monoclinic ordered BaRhSi1.5Ge1.5 [C2] / HSE06 / density of electronic states g(E) within roughly 0.4 eV on either side of the Fermi level 0.345 states/eV per atom / Γ-point frequency of the computational cell's topmost phonon branch 337.4 cm-1 / mixing energy relative to BaRhGe3 and BaRhSi3 in the I4mm structure -4.633 meV/atom
tetragonal IrTi2V2 [I4/mmm] / LAK / density of electronic states g(E) within roughly 0.2 eV on either side of the Fermi level 0.979 states/eV per atom
cubic BaMgMoO6Sr [F-43m], 10 GPa / DD-r2SCANH / calculated direct band gap 4.342 eV
hexagonal Mo3N5Ta2 [P-6m2] / PBEsol+DMFT / long-time d-shell moment in the paramagnet (maximum over sites) 0.126 μB / largest instantaneous d-shell moment m_inst 1.692 μB / mass enhancement m*/m 1.098
TiSiC2 [P-4m2] / r²SCAN / average electron effective mass 0.47 m_0
chalcopyrite BCuS2, +3% (110) biaxial strain / HSE03 / calculated band-gap energy 2.7 eV; vs experimental value: unstrained BCuS2 (I-42d): band gap 3.61 eV (powder, UV-Vis diffuse reflectance)
tetragonal ordered CsSr0.5Ca0.5IBr2 [I4/mmm] / LDA+U / average electron effective mass 0.32 m_0
trigonal ScSiTe3 [P-31m] / rev-vdW-DF2 / atomic volume 30 Å³ per atom